First-principles data

Calculations on AlO<sub>6</sub>Pb<sub>2</sub>Ta in R-3, #148 with MACE-MPA-0 (machine-learned potential) (remark: without LO-TO splitting) yield a maximum zone-center phonon frequency (no LO-TO splitting) of 765 cm^-1.
With LDA, we obtain for CaIn<sub>2</sub>S<sub>4</sub> in Cccm, #66 an electron effective mass m* of 0.25 m_e.
With SevenNet-0 (machine-learned potential), we obtain for As<sub>3</sub>LiO<sub>8</sub> in C2/m, #12 a heat of formation of -1.26 eV per atom.
Calculations on Al<sub>4</sub>FeMn<sub>3</sub> in P4/mmm, #123 with PBEsol (remark: doubtful: it relaxed to a cell whose proportions differ from the given one's by over 8%) yield a magnetic moment of 0.75 μB/atom.
Calculations on AlB<sub>4</sub>N<sub>5</sub> in Imm2, #44 (+1% equibiaxial strain in (001)) with r²SCAN yield a first-shell B bond distance (max.) of 1.634 Å and a relative change in the (001) interplanar spacing of -0.631 %.
Experiment gives C5H3ClN2O2 (P1) at ambient pressure a volume of 11.50 Å³/atom (100 K, diffraction). Calculations on C<sub>5</sub>H<sub>3</sub>ClN<sub>2</sub>O<sub>2</sub> in P1, #1 (at 2 GPa) with rVV10 yield a cell volume per atom of 10.2 Å3/atom.
With r²SCAN, we obtain for MgCd2ZnS3O in Pm a directionally averaged hole effective mass (harmonic mean) of 0.540 m_e, an ω<sub>max</sub>(Γ) of the simulation cell of 528.8 cm^-1 and an excess enthalpy over a mechanical mixture of Pm MgCd<sub>2</sub>ZnO<sub>4</sub> and Pm MgCd<sub>2</sub>ZnS<sub>4</sub> of 45.13 meV/atom.
Measurements on unstrained ZnS (15-layer polytype, R3m) find a volume of 19.85 Å³/atom (diffraction). Calculations on 15R-ZnS in R3m (+1.6% biaxial strain in the (0001) plane) with r²SCAN yield a cell volume per atom of 20.0 Å3/atom.
Calculations on AcCs<sub>2</sub>LaSSe<sub>3</sub> in Pm, #6 with TM yield a theoretical VBM–CBM gap of 2.21 eV.
With GAM, we obtain for Mg2LaTaO6 in R-3 (remark: doubtful) an electron effective mass m* of 6.34 m_e.
Calculations on MgGa4As4Se in R3m (on the lattice of MgAl4As4Se) with HSE06 yield a theoretical smallest valence-to-conduction band gap at the same k-point of 1.108 eV.
With HSE06, we obtain for CdMg<sub>6</sub>O<sub>7</sub> in Immm, #71 (cell parameters taken from Mg<sub>6</sub>ZnO<sub>7</sub>) a theoretical smallest valence-to-conduction band gap at the same k-point of 5.218 eV.